| formula | symmetry | case | experiment | functional | remark | result |
|---|---|---|---|---|---|---|
| PtNiGeSi | Pmn2_1, no. 31 | (1 0 0)-oriented surface, film thickness 3.6 Å | - | WC | - | work function Φ 4.81 eV |
| Al3GaO6 | Cm, no. 8 | - | Al3GaO6 (alloy, R-3c): band gap 7.88 eV (film, XPS energy-loss onset) | r2SCAN | - | calculated max. energy gap near EF 4.766 eV; calculated electronic gap between occupied and empty levels 4.766 eV |
| WMo3S2Se6 | Cm | neutral Mo vacancy (site 1 of 3), 24-atom cell | - | PBE+D3(BJ) | - | calculated electronic gap between occupied and empty levels 0.077 eV |
| Al3InSb3As | R3m | - | - | revPBE+D3(BJ) | - | effective mass of electrons 0.15 m0 |
| LaTaO4 | Cmc2_1, no. 36 | - | a = 3.948, b = 14.688, c = 5.679 Å (diffraction, on the paper's own axes) | PBEsol | - | a-axis lattice constant 3.944 angstrom; b 14.68 angstrom; c-axis lattice parameter 5.600 angstrom; ρ_calc 7.865 g/cm3; nearest-neighbor distance averaged over all atoms 2.021 angstrom; min. internuclear distance 1.909 angstrom |
| Nb3WSi8 | Immm | neutral Nb vacancy (site 1 of 2), 36-atom cell | - | r2SCAN | - | near-Fermi-level density of states (DOS, window half-width ≈ 0.4 eV) 0.343 states/eV per atom |
| Fe3Ge | Pm-3m, no. 221 | - | - | PBE | doubtful: it includes the strain energy of another functional's geometry | formation energy per atom -0.09 eV atom⁻¹ |
| InGa3P3As | P1, no. 1 | - | - | MACE-MPA-0 (machine-learned potential) | - | cell volume per atom 23.0 Å3/atom |